Simulation summary

With MS2, we obtain for monoclinic Cu2GeS3 an average volume per atom of 18.2 Å^3/atom.

With RPBE, we obtain for Heusler Ni2HfAl in No. 225 a formation energy per atom of -0.61 eV atom⁻¹. In experiments on it, the formation enthalpy is -232.8 kJ/mol (high-temperature direct synthesis calorimetry).

With G₀W₀@PBE, we obtain for rock-salt NaF in Fm-3m (on the r2SCAN structure) a calculated direct band gap of 11.37 eV. Measurements on it find a band gap of 11.6 eV (NaCl structure).

Calculations on cubic gallium vanadium sulfide GaV4S8 in No. 216 with PBE yield a formation energy per atom of -0.93 eV atom⁻¹.

With r2SCAN+D4, we obtain for antifluorite Na2Se a calculated bandgap energy of 2.69 eV.

Calculations on orthorhombic yttrium nickel carbide YNiC2 in No. 38 with PBE yield an average volume per atom of 12.2 Å^3/atom.

With r2SCAN+rVV10, we obtain for eta-TiNi3 in No. 194 a second-order elastic constant C33 of 414 GPa, a second-order elastic constant C44 of 95.4 GPa and a second-order elastic constant C66 of 114 GPa.

With r2SCAN, we obtain for NiAs-type MnAs an a-axis lattice constant of 3.748 angstrom and a lattice constant c of 5.707 angstrom. Measurements on MnAs (P63/mmc) find a = 3.722, c = 5.702 Å (NiAs type, 298 K).

Calculations on tetragonal TiRh intermetallic in No. 123 with BEEF-vdW yield an average volume per atom of 15.1 Å^3/atom. Experimentally, it has a volume of 14.95 Å³/atom (diffraction).

With AM05, we obtain for mullite-type Bi2Ga4O9 a bulk modulus of 90 GPa. Experimentally, it has a bulk modulus of 102 GPa (synchrotron powder XRD in diamond anvil cell).

Calculations on L12 ThRh3 with PBE0 yield a formation energy per atom of -0.95 eV atom⁻¹. Experiment gives ThRh3 (Pm-3m) a formation enthalpy of -241 kJ/mol, or -0.625 eV/atom (high-temperature direct synthesis calorimetry).

With optB86b-vdW, we obtain for α-Bi2Te3 an average volume per atom of 35.0 Å^3/atom. Experiment gives it a volume of 33.87 Å³/atom (diffraction).

Calculations on monoclinic Zn2P2S6 in No. 12 with PBE yield a b lattice parameter of 10.416 angstrom, a lattice constant c of 7.761 angstrom and a unit-cell angle β of 105.23 degrees. In the lab, Zn2P2S6 (C2/m) shows a = 5.98, b = 10.347, c = 6.806 Å (295 K, powder XRD, on the paper's own axes).

With PBE+D3, we obtain for inverse spinel NiFe2O4 in Imma (remark: D3 may have made this false) a spin moment of nickel of 1.38 μB and a spin moment of iron of 3.50 μB. Experimentally, NiFe2O4 (inverse spinel, Fd-3m) has an ordered moment of 2.22 μB (for Ni, neutron diffraction) and an ordered moment of 4.86 μB (for Fe, tetrahedral A site, neutron diffraction).

Calculations on orthorhombic CsNbB2O6 in No. 31 with r2SCAN yield a formation energy per atom of -2.71 eV atom⁻¹.

With PBE, we obtain for monoclinic zinc arsenide ZnAs2 in No. 14 a formation energy per atom of -0.16 eV atom⁻¹. As measured, it has a formation enthalpy of -73.61 kJ/mol (emf of a molten-salt cell).

With revPBE+D3, we obtain for manganosite (MnO) (remark: D3 may have made this false) a spin moment of manganese of 4.08 μB. Experimentally, MnO (Fm-3m) has an ordered moment of 4.79 μB (for Mn).

Calculations on epsilon-Cu3Sn in No. 63 with r2SCAN+rVV10 yield an atomisation energy per atom of 3.96 eV atom⁻¹.

With B3LYP, we obtain for monoclinic SbTeI in No. 12 (remark: it relaxed far from the starting structure) a calculated direct band gap of 2.20 eV.

Calculations on Li4GeS4 in Pnma with HSE06 yield an a-axis lattice constant of 14.034 angstrom, a b lattice parameter of 7.738 angstrom and a lattice constant c of 6.171 angstrom. Experiment gives it a = 14.034, b = 7.755, c = 6.15 Å (diffraction, on the paper's own axes).

Calculations on trigonal Na2SO3 in No. 147 with revTPSS yield an average volume per atom of 13.5 Å^3/atom. Measurements on Na2SO3 (P-3) find a volume of 13.10 Å³/atom (diffraction).

Calculations on monoclinic WO2 in P21/c with RPBE yield a total magnetic moment per atom of 0.00 μB/atom.

With SCAN, we obtain for BiPS4 in Ibca a formation energy per atom of -0.33 eV atom⁻¹.

With RPBE, we obtain for cubic BaTiO3 in Pm-3m an a-axis lattice constant of 4.055 angstrom. Experimentally, it has a = 3.996 Å (cubic perovskite).